- CaCdBr<sub>2</sub> [#166]: GW (G₀W₀@HSE06) calculated lowest direct bandgap 4.567 eV
- mercury dibromide (HgBr<sub>2</sub>) [#156]: DD-RSH-CAM calculated lowest direct bandgap 3.551 eV; vs measured: HgBr2 (Cmc21): band gap = 3.6 eV
- LuH2Cl [R-3m], on the lattice of LuH2Br: HSE06+D3(BJ) calculated lowest direct bandgap 2.777 eV
- MgCdZn<sub>4</sub>O<sub>6</sub> [#25]: HSE06 calculated lowest direct bandgap 2.168 eV
- CdMgSSe [#160], (0001)-plane biaxial strain: +1.5%, cell clamped out of plane: PBEsol calculated lowest direct bandgap 1.112 eV
- NaCdIrH<sub>6</sub> [#216]: DSH calculated lowest direct bandgap 6.043 eV
- GaSiP [R3m]: r²SCAN calculated lowest direct bandgap 1.647 eV
- In2AlGaB2N6 [P1]: HSE06 calculated lowest direct bandgap 3.175 eV
- Hf<sub>2</sub>GeS<sub>4</sub>Se<sub>2</sub> [#8], ε_[010] = -1%, uniaxial: B3LYP calculated lowest direct bandgap 1.653 eV
- ZnHfN<sub>2</sub> [#122]: HSE06 calculated lowest direct bandgap 3.818 eV
- C<sub>6</sub>Br<sub>4</sub>O<sub>6</sub>Ru<sub>2</sub> [#12]: HSE06+D3(BJ) calculated lowest direct bandgap 3.582 eV
- Al4GaInAs6 [P3m1, trigonal]: r2SCAN0 calculated lowest direct bandgap 2.317 eV
- CGe<sub>3</sub>Si<sub>6</sub> [#44]: r²SCAN calculated lowest direct bandgap 0.154 eV
- In<sub>2</sub>LuAlS<sub>6</sub> [#146]: DD-RSH-CAM calculated lowest direct bandgap 2.779 eV
- KCl<sub>2</sub> [#139]: DD-RSH-CAM calculated lowest direct bandgap 6.982 eV
- In<sub>2</sub>Al<sub>3</sub>P<sub>3</sub>As<sub>2</sub> [#160], at the lattice parameters of In<sub>2</sub>Ga<sub>3</sub>P<sub>3</sub>As<sub>2</sub>: HISS calculated lowest direct bandgap 2.228 eV
- AgCuAl2O4 [P-6m2], -0.5% biaxial strain in the (0001) plane: rMS-RPBEl calculated lowest direct bandgap 2.142 eV
- cesium hexafluoroiodate(V) (CsIF<sub>6</sub>) [#148], +2% (10-10) biaxial strain: mBJ calculated lowest direct bandgap 4.787 eV
- MgHg3SeTe3 [R3m], on the lattice of MgCd3SeTe3: HLE17 calculated lowest direct bandgap 0.224 eV
- Ag<sub>3</sub>AuSe<sub>2</sub> [#166]: HSEsol calculated lowest direct bandgap 2.350 eV; vs measured: Ag3AuSe2 (I4132): band gap = 0.9 eV (powder, diffuse reflectance)
- CdHg<sub>2</sub>ZnTe<sub>4</sub> [#115], (110)-plane biaxial strain: +2%, cell clamped out of plane: B1WC calculated lowest direct bandgap 0.501 eV
- Au3AsS4 [Pmn21]: r²SCAN calculated lowest direct bandgap 0.286 eV
- HfTiSn2C4 [P3m1]: r2SCAN+D3(BJ) calculated lowest direct bandgap 1.536 eV
- Sr2NF [R-3m]: DD-r2SCANH calculated lowest direct bandgap 3.315 eV
- Cs<sub>2</sub>Cd<sub>2</sub>SPo<sub>2</sub> [#12], ε_[001] = +1%, uniaxial: r2SCAN+SOC calculated lowest direct bandgap 0.925 eV
- Ba3HfTi2O9 [P-3m1]: HSE06 calculated lowest direct bandgap 3.830 eV
- B-ditantalum pentoxide, P = 6 GPa: r²SCAN calculated lowest direct bandgap 4.003 eV; vs measured: Ta2O5 (Amm2) at ambient pressure: band gap = 4.0 eV (powder, diffuse reflectance)
- SnPt<sub>3</sub>S<sub>8</sub> [#12]: rVV10 calculated lowest direct bandgap 0.854 eV
- strontium metavanadate (SrV<sub>2</sub>O<sub>6</sub>) [#12]: GAM calculated lowest direct bandgap 2.710 eV
- Ga5PAs4 [I-4], on the lattice of In5PAs4: PBE0 calculated lowest direct bandgap 0.416 eV; vs measured: GaP0.2As0.8 (alloy, F-43m): band gap = 1.67 eV (polycrystal, 1e+17 carriers per cm³, 300 K, direct, electroreflectance)
- Li2O [Pnma]: HISS calculated lowest direct bandgap 8.608 eV
- Cs<sub>3</sub>TlF<sub>4</sub> [#160], (0001)-plane biaxial strain: +2%, cell clamped out of plane: HSE06 calculated lowest direct bandgap 5.792 eV, strain energy 2.803 meV per atom, average in-plane stress (tensile positive) 0.780 GPa